DFT-LDA predicts that VMnGaC (P6₃mc) has a net magnetic moment of 0.4 μB per atom.
r²SCAN predicts that Ni₃Ir₂PtCu₉ (Cm) has a net magnetic moment of 0.2 μB per atom.
GGA-PBEsol predicts that ScPtCo₂ (P4/mmm) (AFM ↑↑↓↓) has a net magnetic moment of 0.0 μB per atom.
GGA-PBEsol gives MnTaO4 (P2/c) a net magnetic moment of 0.7 μB per atom.
HSE gives NaTlMnH₆ (F-43m) (remark: not the ground state) a net magnetic moment of 0.3 μB per atom.
r2SCAN-L gives MnIn₂SnO₆ (R3) ((10-10)-plane biaxial strain: +3%) a net magnetic moment of 0.5 μB per atom.
mBEEF gives TiFeNiGa (F-43m) (remark: not the ground state; doubtful) a net magnetic moment of 0.3 μB per atom.
PBEsol+SOC predicts that UAsTe (P4/nmm) has a net magnetic moment of 0.6 μB per atom. As measured, UAsTe (I4/mmm) has a saturation moment per atom of 0.43 μB (magnetization).
r2SCAN+rVV10 predicts that La₂MnAlO₆ (R-3) has a net magnetic moment of 0.4 μB per atom.
LAK predicts that MgNi₅Sn (P4/mmm) (lattice parameters set to MgPd₅Sn values) has a net magnetic moment of 0.2 μB per atom.
PBEsol+SOC gives AcMnTeO₆ (P-31m) (remark: not the ground state) a net magnetic moment of 0.3 μB per atom.
HSE predicts that Gd₂Sc₂O (P4/mmm) (pressure: 8 GPa) has a net magnetic moment of 2.9 μB per atom.